{"formula": "HfZr2C3", "sg": "P3m1", "case": "(0001) plane strained biaxially by -0.8%", "xc": "rSCAN", "calculated electronic band gap [eV]": 0.61}
{"formula": "Y3CuO6", "sg": "P2/m", "xc": "hybrid DFT (HSE06)", "calculated electronic band gap [eV]": 2.18}
{"formula": "In2GaP2Sb", "sg": "I-4m2", "case": "under an applied pressure of 0.5 GPa", "xc": "GW (G0W0@HSE06)", "calculated electronic band gap [eV]": 0.99}
{"formula": "BaCd2", "sg": "Fd-3m", "xc": "hybrid DFT (HSE06)", "calculated electronic band gap [eV]": 0.00}
{"formula": "Sr2Cu2ZnO2S2", "sg": "I4/mmm", "xc": "HISS", "calculated electronic band gap [eV]": 3.07, "lab value": "band gap = 2.7 eV"}
{"formula": "GeAs2S4", "sg": "R-3m", "xc": "hybrid DFT (HSE06)", "calculated electronic band gap [eV]": 1.11}
{"formula": "SiGe", "sg": "P3m1", "case": "under an applied pressure of 6 GPa", "xc": "B3LYP", "calculated electronic band gap [eV]": 1.64, "lab value": "Si0.5Ge0.5 (alloy, amorphous): optical gap = 1.43 eV (film, hydrogenated a-Si,Ge:H, about 50 at.% Ge, magnetron sputtered, Tauc plot)"}
{"formula": "Hf5ZrO3", "sg": "P31m", "xc": "optB88-vdW", "calculated electronic band gap [eV]": 0.00}
{"formula": "LiLu2O3H", "sg": "Immm", "xc": "DD-PBE0+SOC", "calculated electronic band gap [eV]": 3.78}
{"formula": "Sc2TiO", "sg": "Cmmm", "case": "in the unit cell of Sc2ZrO", "xc": "PBEsol+DMFT", "calculated electronic band gap [eV]": 0.00}
{"formula": "Ti2SiO6", "sg": "C2", "xc": "GW (G0W0@HSE06)", "calculated electronic band gap [eV]": 7.00}
{"formula": "InGaAs2O8", "sg": "Immm", "xc": "hybrid DFT (HSE06)", "calculated electronic band gap [eV]": 2.42}